ordered Mg₂Hf₀.₅Zr₀.₅O₄ (C2/m, monoclinic) | MACE-MPA-0 (machine-learned potential) | frequency of the lowest Γ-point optical mode (negative values denote imaginary frequencies) 77.64 cm⁻¹
lithium chloride (LiCl) (Pm3̄m, cubic) | DFT-LDA | volume 16.0 A^3/atom; vs expt.: LiCl (Fm-3m): volume = 17.00 Å³/atom (diffraction)
MoSSe (P6₃mc, hexagonal), +1.6% uniaxial strain along [1-100] | DFT-LDA (remark: without LO-TO splitting) | highest phonon wavenumber at q = 0 (without LO–TO splitting) 445 cm⁻¹; vs expt.: MoSSe (Janus 2H-type monolayer, P3m1): highest zone-centre phonon = 441 cm⁻¹ (monolayer, 298 K, Raman)
B6P (R-3m), -2% biaxial strain in the (10-10) plane | GGA-PBEsol | strain energy per atom 10.79 meV per atom | mean biaxial stress (tension positive) -10.21 GPa
MnPtNi₆ (P4/mmm, tetragonal) | GGA-PBEsol | crystal density 11.13 g/cm³ | average nearest-neighbor distance 2.486 Å | unit-cell edge length a 3.553 Å | c-axis lattice parameter 7.118 Å | average of the 12 shortest interatomic distances from the Pt site 2.540 Å
TlAg3Se2 (C2/m), -2.4% biaxial strain in the (001) plane | r²SCAN | strain energy per atom 4.261 meV per atom | mean biaxial stress (tension positive) -1.224 GPa
CuAsSe₂ (P4̄m2, tetragonal) | rSCAN | DOS near EF (about ±0.2 eV) 0.342 states/eV per atom | average Fermi velocity 4.355 10⁵ m/s
Zn2SeS (P-4m2) | GW (G0W0@PBE) | calculated minimum vertical band gap 2.651 eV
cubic perovskite potassium niobate, +3% biaxial strain in the (001) plane | GGA-PBE (remark: without LO-TO splitting) | highest phonon wavenumber at q = 0 (without LO–TO splitting) 463 cm⁻¹; vs expt.: unstrained KNbO3 (cubic, Pm-3m): highest zone-centre phonon = 815 cm⁻¹ (1180 K, LO3 mode, IR reflectance)
Pb3GeSn2 (Cm) | DFT-LDA | DOS near EF (about ±0.2 eV) 0.134 states/eV per atom
InGa₂N₂Sb (Imm2, orthorhombic) | PET-OMat-S (machine-learned potential) | G_Hill 38.26 GPa | aggregate Young's modulus Y (VRH) 98.48 GPa | Poisson's ratio (Voigt–Reuss–Hill average) 0.287 | longitudinal sound velocity vl (polycrystalline) 4.509 km/s | transverse acoustic velocity vT in polycrystalline form 2.466 km/s | θD from elastic constants 313.7 K
Mn3O4 (Fdd2), -1.6% uniaxial strain along [001] | optB88-vdW | net spin moment 0.00 μB/atom; vs expt.: Mn3O4 (I41/amd): net moment = 0.264 μB/atom (the net moment of a spiral magnetic structure, on a single crystal)
WMo₂N₃ (P3̄m1, trigonal), -1% uniaxial strain along [1-100] | GGA-PBEsol | DOS near EF (about ±0.4 eV) 0.452 states/eV per atom | strain energy per atom 1.702 meV per atom | σ_uniaxial (tensile > 0) -5.435 GPa
Sr₂ZrSnO₆ (P4/mbm, tetragonal) | GGA-PBEsol | calculated bandgap energy 2.96 eV
InAlO₃ (R3c, rhombohedral) | MACE-MPA-0+D3(BJ) (machine-learned potential) | bulk elastic modulus 173 GPa
Ti2MoWCN (Imm2), +1% biaxial strain in the (001) plane | GGA-PBE | DOS near EF (about ±0.2 eV) 0.847 states/eV per atom | strain energy per atom 3.603 meV per atom | mean biaxial stress (tension positive) 4.405 GPa
MoVTe₄ (P6̄m2, hexagonal) | GGA-PBEsol | net spin moment 0.14 μB/atom
RuNbCN (P6̄m2, hexagonal) | r²SCAN (remark: doubtful: it includes the strain energy of another functional's geometry) | formation energy per atom -0.15 eV per atom
WNbS4, sheet | GGA-PBE | work function 5.89 eV
IrCo (R3̄m, rhombohedral), -2.4% biaxial strain in the (0001) plane | GGA-PBEsol | net spin moment 0.00 μB/atom
W3TiSi8 (Immm) | GGA-PBEsol | volume 13.5 A^3/atom
PdNiGeSi (Pm, monoclinic) | SevenNet-0 (machine-learned potential) | bulk elastic modulus 149 GPa
beta-silicon nitride (P6₃/m, hexagonal) | GGA-PBEsol | stiffness matrix element C33 532.0 GPa | stiffness matrix element C44 96.68 GPa | Poisson's ratio (Voigt–Reuss–Hill average) 0.291 | hardness (Vickers, empirical estimate) 17.80 GPa | longitudinal sound velocity vl (polycrystalline) 11.21 km/s | transverse acoustic velocity vT in polycrystalline form 6.089 km/s; vs expt.: C33 = 600 GPa (β), C44 = 108 GPa (single crystal, Brillouin scattering), Poisson's ratio = 0.27 (ceramic, hot-pressed, density 3.31 g/cm3), microindentation hardness = 17 GPa (β), longitudinal speed of sound = 10600 m/s (β, ceramic, sintered, acicular grains in fine-grained matrix); Si3N4 (phase not stated): transverse speed of sound = 6.25 km/s (approximate)
NaPO3 (R-3c), +3% biaxial strain in the (0001) plane | GLLB-SC | calculated minimum vertical band gap 7.250 eV
yttrium orthoaluminate (YAlO₃) (R32, rhombohedral) | r²SCAN | average electron effective mass 0.52 m0
titanium tetrabromide (TiBr₄) (C2/c, monoclinic) | r²SCAN+D3(BJ) | average electron effective mass 4.26 m0
RuCu₂Al₆ (I4/mmm, tetragonal), +3% biaxial strain in the (001) plane | PET-OMAD-S (machine-learned potential) | volume 16.5 A^3/atom
ordered Hf₀.₅Zr₀.₅Si₂ (Pmma, orthorhombic), -0.5% biaxial strain in the (010) plane | GGA-PBE | DOS near EF (about ±0.4 eV) 0.252 states/eV per atom | strain energy per atom 0.621 meV per atom | mean biaxial stress (tension positive) -1.207 GPa
GaBP₂ (R3m, rhombohedral), -0.8% biaxial strain in the (0001) plane | GGA-PBE | frequency of the lowest Γ-point optical mode (negative values denote imaginary frequencies) 127.8 cm⁻¹
Mn₂Ga₄O₉ (Pbam, orthorhombic) | PBE+U | formation energy per atom -1.99 eV per atom
lithium hydride (LiH) (Fm3̄m, cubic) | GW (G0W0@PBE) | calculated minimum vertical band gap 4.824 eV
zinc carbonate (ZnCO₃) (R3̄c, rhombohedral), on the lattice of CdCO3 | GGA-PBE | average nearest-neighbor distance 1.517 Å | average of the 6 shortest interatomic distances from the Zn site 2.332 Å